When GeS2 (P21/c) is measured, the formation enthalpy is -125 kJ/mol (at 298 K, by fluorine bomb calorimetry). At the PET-OMat-S (machine-learned potential) level, germanium disulfide (space group #122) shows an energy of formation of -0.3 eV/atom. According to DFT-PBEsol, CaLaTeSe (space group P4/mmm) (3 + 3 superlattice) has an energy of formation of -1.8 eV/atom. According to DFT-PBEsol, Hf2Fe2Ir2AlGa (space group P-4m2) (2 + 2 superlattice) has an energy of formation of -0.7 eV/atom. At the DFT-PBEsol level, NbRu2Zn (space group P4/mmm) shows an energy of formation of -0.2 eV/atom. According to mBEEF, YGe2 (space group #191) (remark: doubtful: it includes the strain energy of another functional's geometry) has an energy of formation of -0.5 eV/atom. According to SCAN, TaTiSi2 (space group #11) (superlattice, 4/4 stacking) (remark: doubtful: it includes the strain energy of another functional's geometry) has an energy of formation of -0.6 eV/atom. According to DFT-PBEsol, Tb2CuInC (space group #123) has an energy of formation of -0.3 eV/atom. According to DFT (LDA), LiTlBr4 (space group C2/m) has an energy of formation of -1.2 eV/atom.